When CsGaSe3 (P21/c) is measured, the optical gap is 2.17 eV (at an unstated temperature, by diffuse reflectance, on a powder).
Q: What does HSE06 give for CsGaSe$_{3}$ (No. 14)?
A: The computed direct gap E$_{g}$^dir is 2.80 eV.

Experiment gives FeNbO4 (alloy, Pbcn) a band gap of 2.08 eV (photoelectrochemical spectral response).
Q: What does HSE06 give for FeNbO4 (I41md)?
A: The computed direct gap E$_{g}$^dir is 3.52 eV, the mass density is 5.33 g cm⁻³ and the formation energy ΔE$_{cp}$ relative to the most competing phases is 52 meV atom⁻¹.